First-principles data

SevenNet-0 (machine-learned potential) run on SrAg2Zn in R-3m, neutral C interstitial, 32-atom cell, from the pure elements finished: E_f = 2.59 eV
PET-MAD-S 1.6 (machine-learned potential) run on orthorhombic SnInAg2Ba in Imm2 (remark: without LO-TO splitting) finished: highest Γ-point phonon frequency = 152 cm^-1
DFT (PBEsol) run on A15 Mo3Ge in Pm-3n, neutral germanium vacancy, 32-atom cell finished: electronic density of states near the Fermi level (within about 0.4 eV) = 0.502 states/eV per atom
r2SCAN meta-GGA run on monoclinic ordered MgGa0.5AlIn0.5O4 in Cm finished: median optical excitation energy = 11.41 eV, formation energy referenced to the R3m phases of Mg2GaAl3O8 and Mg2GaIn3O8 = 46.27 meV per atom
vdW-DF2 run on tetragonal Ga2Te5 in I4/m finished: calculated widest DOS gap near the Fermi level E_F = 0.914 eV, calculated highest occupied to lowest unoccupied eigenvalue gap = 0.914 eV; vs experiment: Ga2Te5 (I4/m): smallest direct gap = 1.36 eV (film, optical absorption corrected for scattering)
optB88-vdW run on Au2HgO4 in I41/a (remark: doubtful: it includes the strain energy of another functional's geometry) finished: ΔH_f = -0.42 eV/atom
HSE06 hybrid DFT run on tetragonal AgRbBr3 in I4/m, neutral silver vacancy (site 1 of 2), 30-atom cell, from the pure elements (remark: doubtful: it includes the strain energy of another functional's geometry) finished: E_f = 1.71 eV
r2SCAN meta-GGA run on tetragonal NiPtNb2 in P4/mmm finished: electronic density of states near the Fermi level (within about 0.4 eV) = 0.698 states/eV per atom
SOGGA run on SnPtTa4S12 in P-1 (remark: doubtful: it includes the strain energy of another functional's geometry) finished: ΔH_f = -0.85 eV/atom
HSE06+D3(BJ) run on orthorhombic PdTe4 in Pmna, tellurium-site selenium (4-fold site), 1 in 32 (remark: doubtful: it includes the strain energy of another functional's geometry) finished: substitutional energy = 0.20 eV
DFT (PBEsol) run on hexagonal NiBaO3 in P63mc, nickel-site niobium, 1 in 6 finished: total spin moment m_s of the cell = 1 μ_B, maximum local spin moment = 0.622 μ_B
HSE06 hybrid DFT run on orthorhombic PbCaO3 (100) surface, 11.8 Å film finished: valence band maximum below the vacuum level = 7.04 eV
DFT-LDA run on tetragonal Al2Ca3O6 (101) surface in I4/mmm, 10.8 Å film (remark: doubtful: it includes the strain energy of another functional's geometry) finished: γ_surf = 1.17 J/m^2
DFT (PBEsol) run on cubic Zn2V3N (001) surface in P4132, 4.9 Å film finished: γ_surf = 2.93 J/m^2
rMS-RPBEl run on scheelite-type VYO4 finished: calculated widest DOS gap near the Fermi level E_F = 3.081 eV, calculated highest occupied to lowest unoccupied eigenvalue gap = 3.081 eV; vs experiment: VYO4 (I41/amd): band gap = 3.78 eV (optical absorption)
r2SCAN meta-GGA run on VCo4Ga3 in I4/mmm, (100) surface, 10.0 Å film (remark: doubtful: the cell isn't fully relaxed) finished: workfunction = 4.70 eV